Simulation summary

trigonal ordered MoS$_{0.5}$Te$_{1.5}$ in P3m1, No. 156 | GLLB-SC | hole conductivity effective mass (directional harmonic mean) 1.287 m₀
orthorhombic PdHg$_7$ in Pmm2, No. 25 | PW91 | density of electronic states g(E) within roughly 0.2 eV on either side of the Fermi level 0.324 states/eV per atom
tetragonal SrCu$_2$B$_2$O$_6$ in I4/mcm, No. 140 | DFT-PBE (remark: not the ground state) | cell parameter a 9.127 Å | length of lattice vector c 6.873 Å | theoretical density 3.856 g/cc | mean nearest-neighbour (NN) spacing 1.602 Å [observed: a = 9.001, c = 6.655 Å (diffraction); SrCu2B2O6 (tetragonal, I-42m): density 4.1 g/cm³]
BiI$_3$, atomically thin sheet | DFT-HSE06 | IP 7.21 eV
monoclinic TiWO$_5$ in Pm, No. 6, (001) plane strained biaxially by -1% | DFT-PBEsol | average volume per atom 11.7 Å3/atom
monoclinic GeSiN$_2$O in Cm, No. 8, uniaxial [100] strain of -3% | DFT-r2SCAN | calculated smallest direct gap 4.020 eV
monoclinic Cu$_2$Sc$_2$S$_3$Se in C2, No. 5, uniaxial [100] strain of -3% | DFT-PBEsol (remark: doubtful) | mean transverse strain ε$_{trans}$ 1.401 %
spinel MgGa2O4 in Fd-3m, +3% biaxial strain in the (001) plane | DFT (LDA) | average volume per atom 10.4 Å3/atom
trigonal W$_2$NbCrN$_4$ in P3m1, No. 156, (0001) plane strained biaxially by +2% | AM05 | density of electronic states g(E) within roughly 0.4 eV on either side of the Fermi level 0.522 states/eV per atom
rhombohedral CuZn in R-3m, No. 166 | DFT-PBEsol | density of electronic states g(E) within roughly 0.2 eV on either side of the Fermi level 0.273 states/eV per atom
Pt2Mo-type MoNi$_2$, (001) plane strained biaxially by +1% | PET-MAD-S 1.6 (machine-learned potential) | average volume per atom 12.2 Å3/atom
rhombohedral ordered InP$_{0.25}$As$_{0.75}$ in R3m, No. 160, (0001) plane strained biaxially by +1.5% | LAK | E(ε) − E(0) 4.254 meV atom⁻¹ | average in-plane normal stress (+ tensile, − compressive) 1.784 GPa